| Formula | Symmetry | Case | Functional | Remark | Result | experiment |
|---|---|---|---|---|---|---|
| ordered CaS0.25Se0.75 | #65 | -3.6% biaxial strain in the (001) plane | PBEsol | - | static permittivity 11.5 | - |
| yttrium niobium silicide (YNbSi) | #129 | - | r2SCAN | - | volume 20.8 Å³/atom | - |
| alpha-copper(I) gallium oxide | - | -0.8% uniaxial strain along [0001] | LDA | - | energy relative to the unstrained cell 1.005 meV/atom; uniaxial stress, positive in tension -3.797 GPa | - |
| BaRhAsO6 | #149 | - | SevenNet-0+D3(BJ) (machine-learned potential) | - | lowest optical phonon at the zone centre (negative if imaginary) 91.51 cm⁻¹ | - |
| Ga5P2As3 | Imm2 | - | HSE06 | - | theoretical smallest direct gap 1.931 eV | GaAs0.6P0.4 (alloy, F-43m): band gap 1.91 eV (300 K) |
| orthorhombic SiS2 | Ibam | -2.25% uniaxial strain along [010] | rev-vdW-DF2 | - | volume 24.0 Å³/atom | unstrained SiS2 (Ibam): volume 24.65 Å³/atom (diffraction) |
| tungsten niobium carbide (WNbC2) | #25 | - | HISS | - | volume 10.7 Å³/atom | - |
| Ba2HgS2Br2 | #12 | - | SevenNet-0 (machine-learned potential) | - | shear modulus (Hill average) 3.61 GPa; Young's modulus (Hill average) 9.41 GPa; highest zone-centre vibration of the computed cell 350.0 cm⁻¹; Poisson's ratio (Hill average) 0.304; longitudinal speed of sound in a polycrystal 1.798 km/s; transverse speed of sound in a polycrystal 0.954 km/s | - |
| TaSe2 | R-3m | +1.12% shear strain between [1-100] and [11-20] | rev-vdW-DF2 | - | lowest optical phonon at the zone centre (negative if imaginary) 147.0 cm⁻¹ | - |
| Na4BaP2 | R-3m | - | AM05 | - | hole mass (harmonic mean over directions) 0.703 m_e | - |
| BaPd3Ga2 intermetallic | #191 | - | r2SCAN | - | resistivity times mean free path, ρλ (along c) 9.381 10⁻¹⁶ Ω m² | - |
| GdY3O4F4 | #8 | - | PBEsol | - | bulk modulus 142 GPa | - |
| Ga2GeS | #166 | - | PBEsol | without LO-TO splitting | top optical phonon 173 cm-1 | - |
| SrCd4Se2S3 | Immm | - | PBEsol | doubtful | mean electronic relative permittivity 9.545; long-wavelength refractive index (mean over directions) 3.090 | - |
| mercury bromide (HgBr3) | #5 | - | DD-r2SCANH | - | theoretical smallest direct gap 3.982 eV | - |
| magnesium beryllium sulfide (Mg3BeS4) | #166 | - | PBEsol | - | volume 16.0 Å³/atom | - |
| CaGa2B2O7 | #155 | at 2 GPa | HSE06 | - | theoretical smallest direct gap 5.892 eV | - |
| IrCuAl2 intermetallic | #225 | - | HSE06 | - | density of states within about 0.2 eV of the Fermi level 0.291 states/eV per atom; mean Fermi velocity 10.12 10⁵ m/s; shear modulus (Hill average) 57.48 GPa; Young's modulus (Hill average) 156.1 GPa; elastic constant C11 209.9 GPa; elastic constant C12 169.2 GPa | - |
| Mg3Zr4Al intermetallic | #123 | - | r2SCAN | - | density 4.560 g/cm³; mean distance to the nearest neighbour 3.006 Å; lattice constant a 3.493 Å; lattice constant c 13.87 Å; mean distance from the Zr site to its first shell of neighbours 3.139 Å | - |
| ordered Rb0.5Na0.5Br | #166 | - | PET-OMat-S (machine-learned potential) | - | shear modulus (Hill average) 7.47 GPa; Young's modulus (Hill average) 19.16 GPa; elastic constant C11 22.19 GPa; elastic constant C12 9.93 GPa; elastic constant C13 10.77 GPa; elastic constant C33 25.48 GPa | - |
| Mn2CoIn intermetallic | #216 | -1.5% biaxial strain in the (111) plane, other dimensions held | PBEsol | not the ground state | density of states within about 0.2 eV of the Fermi level 1.056 states/eV per atom; mean Fermi velocity 2.296 10⁵ m/s; spin polarisation near the Fermi level -44.86 %; largest spin moment on one atom 3.244 μB; energy relative to the unstrained cell 6.390 meV/atom; mean in-plane stress, positive in tension -4.815 GPa | - |
| B3PSb2 | #156 | - | OFR2 | - | energy of formation 0.18 eV/atom | - |
| HfNiBi | F-43m | -3% biaxial strain in the (110) plane | SevenNet-0 (machine-learned potential) | - | volume 20.0 Å³/atom | - |
| silver sodium hydride (Ag2Na3H5) | #12 | - | r2SCAN | doubtful: two programs disagree under PBEsol | lattice constant a 10.97 Å; lattice constant c 9.801 Å | - |